Simulation summary

* KBiTi₂O₆ (P4/mmm, #123): r2SCAN computed energy gap 2.22 eV; vs measured: K0.5Bi0.5TiO3 (alloy, P4mm): optical gap 3.01 eV (ceramic, direct, UV-visible)
* polar orthorhombic zirconium dioxide, +2% biaxial strain in the (100) plane: PBE harmonic mean of the directional hole effective masses 1.827 m₀, elastic strain energy 11.53 meV atom⁻¹, avg. in-plane stress (+ = tension) 8.190 GPa
* Al₃Ga₂P₄As (R3m, #160): PBE effective mass of electrons 0.36 m₀
* KNa₃Ga₆ (I4mm, #107), +3% biaxial strain in the (001) plane: PET-MAD-S 1.6 (machine-learned potential) elastic strain energy 10.56 meV atom⁻¹, avg. in-plane stress (+ = tension) 2.204 GPa
* α-cristobalite silica (P4₁2₁2, #92): PET-OMat-S (machine-learned potential) cell volume per atom 15.3 Å³ per atom; vs measured: volume 14.27 Å³/atom (296 K, diffraction)
* TiZrO₄ (P2₁, #4): GLLB-SC (remark: doubtful) effective mass of electrons 3.52 m₀
* LaB6 (Pm-3m), at 6 GPa: WC cell volume per atom 9.8 Å³ per atom; vs measured: LaB6 (Pm-3m) at ambient pressure: volume 10.26 Å³/atom (diffraction)
* cubic perovskite lead hafnate, at 8 GPa: PBEsol cell volume per atom 13.3 Å³ per atom; vs measured: PbHfO3 (Pbam) at ambient pressure: volume 14.12 Å³/atom (diffraction)